Computed values

Q: What does GW (G0W0@PBE) give for cubic TlO4Cl (F-43m, no. 216)?
A: The calculated smallest direct gap is 7.050 eV.

Q: What does DFT (PBEsol) give for trigonal Ru2Ir5Co5 (P3m1, no. 156) (biaxially strained by -2.25% in the (0001) plane)?
A: The strain normal to the (0001) plane is 1.603 %.

Task: estimate the DFT (PBE) result for hexagonal titanium(IV) carbide (TiC) (P-6m2, no. 187).
Answer: density 4.599 g/cm³, mean distance to the nearest neighbour 2.214 Å, lattice constant a 3.042 Å, lattice constant c 2.698 Å and mean distance from the Ti site to its 6 nearest neighbours 2.214 Å
In experiments on TiC (NaCl type, Fm-3m), the density is 4.938 g/cm³ (X-ray density).

Q: What does PET-OMat-S (machine-learned potential) give for cubic RuSi2 (Fm-3m, no. 225) (remark: without LO-TO splitting)?
A: The highest zone-center phonon is 290 cm-1.

Q: What does DFT (LDA) give for trigonal Ge2V2Te5 (P-3m1, no. 164)?
A: The magnetic moment is 0.46 μB/atom.

Q: What does DFT (PBEsol) give for post-perovskite calcium iridate (remark: doubtful)?
A: The density of states at the Fermi level is 0.627 states/eV per atom and the largest spin moment on one atom is 0.180 μB.

Q: What does DFT (PBEsol) give for 3R-MoS2 (R3m) (-1% biaxial strain in the (0001) plane)?
A: The calculated smallest direct gap is 1.932 eV.

Q: What does CHGNet 0.3.0 (machine-learned potential) give for rutile VO2 (P42/mnm) (remark: doubtful: it relaxed to a cell whose proportions differ from the given one's by over 8%)?
A: The volume is 10.3 Å³/atom.
Measurements on it find a volume of 9.77 Å³/atom (diffraction).

Q: What does GFN1-xTB (tight binding) give for hexagonal ordered W0.75Mo0.25Se2 (P-6m2, no. 187)?
A: The hole mass (harmonic mean over directions) is 0.798 m_e.

Task: estimate the DFT (PBEsol) result for cubic KOs2S6 (Fd-3m, no. 227) (at 2 GPa).
Answer: density of states within about 0.4 eV of the Fermi level 0.862 states/eV per atom

Task: estimate the DFT (PBE) result for tetragonal Ba2ZrPbO6 (P4/mmm, no. 123).
Answer: formation energy -2.43 eV/atom

Task: estimate the DFT (PBE) result for monoclinic Mg2CdZnO4 (Pm, no. 6) (biaxially strained by +1% in the (001) plane).
Answer: calculated band gap 1.21 eV

Q: What does DFT (PBEsol) give for rock-salt cadmium(II) telluride (biaxially strained by +1% in the (001) plane)?
A: The volume is 27.2 Å³/atom.
Measurements on unstrained CdTe (F-43m) find a volume of 34.01 Å³/atom (diffraction).

Task: estimate the DFT (PBE) result for cubic SrEu3O4 (Pm-3m, no. 221) (remark: doubtful).
Answer: density of states within about 0.2 eV of the Fermi level 0.564 states/eV per atom and spin polarisation near the Fermi level 85.20 %

Task: estimate the DFT (PBE) result for orthorhombic ordered Zr0.75Ti0.25S2 (Amm2, no. 38).
Answer: density 3.960 g/cm³, mean distance to the nearest neighbour 2.515 Å, lattice constant a 4.303 Å, lattice constant b 8.864 Å, lattice constant c 12.71 Å and mean distance from the S site to its 2 nearest neighbours 2.525 Å

Q: What does DFT (PBEsol) give for rhombohedral FeCS3 (R-3c, no. 167)?
A: The density of states within about 0.2 eV of the Fermi level is 0.478 states/eV per atom.